First-principles data

Zn2Sn2AsBiSb2 [#5]
functional: hybrid DFT (HSE06)
volume: 31 Å³ per atom

Cd4SSe2Te [#25]
functional: MACE-MPA-0 (machine-learned potential)
volume: 31 Å³ per atom

Mg4GeS5 [#79]
functional: PET-OMAD-S (machine-learned potential)
volume: 18 Å³ per atom

Al2Ag2Mg [#12]
functional: PET-MAD-S 1.6 (machine-learned potential)
volume: 17 Å³ per atom

SbTe5 [#10]
functional: DFT (r2SCAN)
volume: 33 Å³ per atom

Pd2SrP2 [#139]
functional: DFT-PBEsol
volume: 17 Å³ per atom
lab value: volume 17.48 Å³/atom (diffraction)

SnCu2S3 [#44]
functional: DFT (r2SCAN)
volume: 20 Å³ per atom
lab value: SnCu2S3 (Cc): volume 20.11 Å³/atom (diffraction)

PbCl2 [P21/m], +0.5% biaxial strain in the (100) plane
functional: hybrid DFT (HSE06)
volume: 31 Å³ per atom
lab value: unstrained PbCl2 (Pnma): volume 25.91 Å³/atom (diffraction)

GaNbO4 [I-4]
functional: WC
volume: 24 Å³ per atom
lab value: GaNbO4 (C2): volume 12.59 Å³/atom (diffraction)

Al4Pt [#166]
functional: DFT-PBEsol
volume: 16 Å³ per atom

GaCuNaBO4 [#82]
functional: hybrid DFT (HSE06)
volume: 10 Å³ per atom

HfSrP2O8 [#12]
functional: DFT (r2SCAN)
volume: 14 Å³ per atom

ordered Sn0.125Si0.875 [#121], -2% biaxial strain in the (001) plane
functional: GFN1-xTB (tight binding)
volume: 22 Å³ per atom

Hg3SSe2 [#15]
functional: BEEF-vdW
volume: 31 Å³ per atom

C40 TiSi2
functional: hybrid DFT (HSE06)
volume: 14 Å³ per atom
lab value: TiSi2 (Fddd): volume 14.14 Å³/atom (diffraction)

GaZn2Y3 [#12]
functional: hybrid DFT (HSE06)
volume: 23 Å³ per atom

HgMgSeTe [#156]
functional: DFT (r2SCAN)
volume: 31 Å³ per atom

ordered BeS0.5Se0.5 [#122], at 10 GPa
functional: DFT-PBEsol
volume: 14 Å³ per atom

ordered GaP0.5Sb0.5 [#160], +1.2% uniaxial strain along [0001]
functional: DFT (r2SCAN)
volume: 25 Å³ per atom

PdTeSe [P3m1]
functional: HISS
volume: 22 Å³ per atom

diamond cubic Sn
functional: DFT-PBEsol
volume: 35 Å³ per atom
lab value: volume 34.19 Å³/atom (diffraction)

PdAl [P213]
functional: SevenNet-l3i5 (machine-learned potential)
volume: 15 Å³ per atom

Zr3S2Se4 [P-3m1], +2% biaxial strain in the (0001) plane
functional: r2SCAN+rVV10
volume: 25 Å³ per atom

NaPCO [#148]
functional: DFT (r2SCAN)
volume: 16 Å³ per atom